When Cs₄CaMg₃F₁₂ (space group R3̄m) is calculated with HSE06, the calculated electronic band gap is 9.20 eV. We ran r2SCAN on Mg₂CoH₇ (space group Fm3̄m) and found that its D_calc is 2.91 g/cm3 and its energy of cohesion is 2.55 eV atom⁻¹. We ran PBE on NdScSe₃ (space group Pnma) and found that its ΔHf is -1.81 eV atom⁻¹. We ran HSE06 on monoclinic ruthenium tetraphosphide and found that its calculated direct gap Eg^dir is 1.60 eV. Measurements on it find a band gap of 0.38 eV (r, CdP4 type, powder, 300 to 500 K, thermal gap, twice the resistivity activation energy, resistivity vs temperature). We ran r2SCAN on HfNi₄Ga₃ (space group P4/mmm) and found that its K0 is 173 GPa. We ran r2SCAN on RbNa2ScF6 (space group Pc) and found that its V/N is 14.6 A^3/atom. We ran r2SCAN on Cr₂Fe₄Ge (space group R3̄m) and found that its ΔHf is 0.11 eV atom⁻¹. When LiCrGe₂O₆ (space group C2/c) is calculated with r2SCAN, the calculated direct gap Eg^dir is 2.97 eV. When SrHgSiSe₄ (space group Ama2) is calculated with HSE06, the calculated electronic band gap is 2.34 eV. We ran r²SCAN+U on NiTcF6 (space group I4/m) and found that its ΔHf is -2.40 eV atom⁻¹. We ran r²SCAN+U on Cs₂AgMnCl₆ (space group I4/mmm) and found that its V/N is 27.0 A^3/atom. When AgCoCrS₃ (space group P3m1) is calculated with r2SCAN, the maximum atomic magnetic moment μ_max is 2.72 μB, the magnetisation μ0M is 0.00 T and the energy advantage of parallel spin alignment over the best alternative arrangement is -74 meV per magnetic atom. When TiFeNiPt (space group P4/mmm) is calculated with LDA, the ΔHf is -0.54 eV atom⁻¹. We ran PBE on NiB (space group Fm-3m) and found that its ΔHf is 0.30 eV atom⁻¹. Experimentally, NiB (orthorhombic, Cmcm) has a formation enthalpy of -46.4 kJ/mol (298 K). We ran r2SCAN on RuO(AsO4) (space group P4/n) and found that its D_calc is 5.43 g/cm3 and its energy of cohesion is 4.43 eV atom⁻¹. We ran r2SCAN on Bi2S11 (space group P-1) (remark: the crystal is unstable) and found that its exothermicity of the O₂ uptake reaction is 3.89 eV per molecule. When Ga₄SnTe₄Se (space group R3m) is calculated with HSE06, the calculated direct gap Eg^dir is 0.79 eV. We ran PBE on RbMnF4 (space group I4/mcm) and found that its D_calc is 3.22 g/cm3 and its energy of cohesion is 4.15 eV atom⁻¹. We ran r²SCAN+U+rVV10 on RbFeCl₄ (rubidium tetrachloroferrate(III)) (space group Cc) and found that its V/N is 30.9 A^3/atom. Experiment gives RbFeCl4 (Pnma) a volume of 31.08 Å³/atom (293 K, diffraction). We ran HSE06 on delafossite silver iron oxide (space group R3̄m) and found that its maximum atomic magnetic moment μ_max is 4.05 μB, its magnetisation μ0M is 0.00 T and its energy advantage of parallel spin alignment over the best alternative arrangement is 1 meV per magnetic atom. When GeF2 (space group Fm-3m) is calculated with PBE, the magnetic moment per atom is 0.00 μB/atom. When NaCaP (space group F4̄3m) is calculated with r²SCAN+rVV10, the D_calc is 2.04 g/cm3, the formation energy ΔEcp relative to the most competing phases is -42 meV atom⁻¹ and the energy of cohesion is 3.29 eV atom⁻¹. When Ni₃MnO₄ (space group Pm3̄m) is calculated with r²SCAN+U, the magnetic moment per atom is 0.00 μB/atom. When GdOF (gadolinium oxide fluoride) (space group I4/m) (gap: HSE06, wavelength: 589, thickness: 500) is calculated with r²SCAN with independent particles and HSE06's gap, at long wavelengths, the static refractive index in the independent-particle approximation is 1.61 and the static birefringence Δn (IPA) is 0.066. In experiments on GdOF (phase not stated), the refractive index is 1.8 (at 589 nm).